When CuAu-ordered Ga0.5Al0.5As (space group P-4m2) (biaxially strained by +1% in the (001) plane) is calculated with LDA (remark: without LO-TO splitting), the top zone-centre optical mode is 370 1/cm.
We ran PET-OMat-S+D3(BJ) (machine-learned potential) on TiSn2S3Se3 (space group P3m1) (biaxially strained by -0.75% in the (0001) plane) and found that its average volume per atom is 22.6 Å^3/atom.
When CrFeNi4O8 (space group C2/m) is calculated with r2SCAN, the largest single-site spin moment (m_max) is 4.010 Bohr magnetons.
When Ni4CuAl5 (space group P-6m2) is calculated with PBEsol, the crystal density is 5.816 g/cm³, the mean nearest-neighbour (NN) spacing is 2.465 angstrom, the lattice constant a is 2.729 angstrom, the unit-cell edge length c is 19.17 angstrom and the average nearest-neighbor distance at the 12-coordinate Ni site is 2.593 angstrom.
We ran PBEsol on In3AlN4 (space group P-43m) and found that its average volume per atom is 14.1 Å^3/atom.
When 1T-VTe2 (space group P-3m1) (+1% [0001] uniaxial strain) is calculated with LDA (VWN), the density of electronic states g(E) within roughly 0.2 eV on either side of the Fermi level is 0.896 states/eV per atom, the average electron speed at the Fermi level is 2.902 10⁵ m/s and the largest single-site spin moment (m_max) is 0.000 Bohr magnetons.
When ordered Ga0.8Al0.2P (space group R3m) (-2.25% (0001) biaxial strain, out-of-plane dimension fixed) is calculated with LDA, the me* is 0.36 m0.
In experiments on Pt (Fm-3m), the C44 is 76.5 GPa (fcc), the Poisson's ratio is 0.39 (298 K, annealed), the longitudinal speed of sound is 4.075 km/s (298 K), the transverse speed of sound is 1.747 km/s (cubic, 0 K) and the Debye temperature is 240 K (calorimetric, low-temperature limit). We ran PBE on Pt (space group Fm-3m) and found that its C44 is 78.97 GPa, its Poisson's ratio (Voigt–Reuss–Hill average) is 0.381, its speed of sound (longitudinal, polycrystalline) is 4.082 km s⁻¹, its polycrystalline shear wave velocity is 1.788 km s⁻¹ and its Debye temperature (elastic) is 240.2 K.
We ran RPBE+U on SnZnO2 (space group P3m1) and found that its hole conductivity effective mass (directional harmonic mean) is 2.461 m0.
When ordered GaSe0.25S0.75 (space group P3m1) (biaxially strained by -1.6% in the (0001) plane) is calculated with HSE06@PBE, the computed lowest direct bandgap is 2.571 eV.
We ran r²SCAN+SOC on TaZn2 (space group Fd-3m) (-1% [111] uniaxial strain) and found that its average volume per atom is 14.4 Å^3/atom.
Experiment gives BN (hexagonal (h-BN), P63/mmc) a smallest direct gap of 6.45 eV (film, doped, 300 K, photocurrent excitation spectroscopy). When w-BN (space group P63mc) (-2% uniaxial strain along [11-20]) is calculated with GW (G0W0 from PBE), the computed lowest direct bandgap is 10.24 eV.
When Zr3Ag (space group Pm-3m) (biaxially strained by -1.5% in the (001) plane) is calculated with EAM (force field) (remark: without LO-TO splitting), the top zone-centre optical mode is 203 1/cm.
When Sc6InAlN8 (space group P-42m) is calculated with PET-OMAD-S (machine-learned potential), the wavenumber of the lowest-lying optical phonon at the Brillouin zone centre (negative if imaginary) is 113.3 1/cm.
We ran PET-OMat-S (machine-learned potential) on Ga2Al3PSb4 (space group R3m) and found that its average volume per atom is 28.1 Å^3/atom.
When Pb3ZrTi2O9 (space group P4mm) is calculated with SevenNet-l3i5 (machine-learned potential) (remark: doubtful: it relaxed to a cell whose proportions differ from the given one's by over 8%), the average volume per atom is 14.5 Å^3/atom.
We ran PET-MAD-S 1.6 (machine-learned potential) on SiSn (space group Pmma) (+1.5% biaxial strain in the (001) plane) and found that its wavenumber of the lowest-lying optical phonon at the Brillouin zone centre (negative if imaginary) is 76.67 1/cm.
We ran PBE on tetragonal BaTiO3 (space group P4mm) (biaxially strained by +3% in the (110) plane) and found that its wavenumber of the lowest-lying optical phonon at the Brillouin zone centre (negative if imaginary) is -185.6 1/cm.
When Co3Ni2Si10 (space group C2/m) is calculated with MACE-MPA-0 (machine-learned potential), the bulk elastic modulus is 189 GPa.
When TaWN2 (space group Pmm2) is calculated with vdW-DF2 (remark: without LO-TO splitting), the top zone-centre optical mode is 558 1/cm.
When ordered In0.5Ga0.5N (space group P3m1) is calculated with PW91, the hole conductivity effective mass (directional harmonic mean) is 0.163 m0.
We ran PBE0 on Sc2InAlO6 (space group P-6m2) and found that its computed lowest direct bandgap is 5.089 eV.
When CuAuO2 (space group R-3m) is calculated with PBEsol, the average volume per atom is 14.3 Å^3/atom.
We ran HSE06 on Ca2AgO6I (space group Fm-3m) and found that its computed Eg is 0.40 eV.
When InAl2Sb3 (space group P3m1) is calculated with r2SCAN, the computed Eg is 0.89 eV.
When cubic perovskite CsPbBr3 is calculated with HSE06@PBE, the computed Eg is 2.11 eV.
When SrPd2As2 (space group I4/mmm) (at a pressure of 8 GPa) is calculated with LDA, the ΔV/V0 is -6.495 %.
When In2GaAs3 (space group P3m1) is calculated with PBE+D4, the average volume per atom is 26.8 Å^3/atom.
We ran SevenNet-0 (machine-learned potential) on NaInPCl (space group P-6m2) and found that its average volume per atom is 32.1 Å^3/atom.
When TiNbO4 (space group P-4m2) is calculated with MACE-MPA-0 (machine-learned potential), the average volume per atom is 10.8 Å^3/atom.
When Ba2HfVO6 (space group P4/mmm) is calculated with SevenNet-l3i5 (machine-learned potential), the C44 is 85.74 GPa.
When PdFe2Co (space group P-6m2) is calculated with PET-OMat-S (machine-learned potential), the formation energy from the elements is 0.07 eV per atom.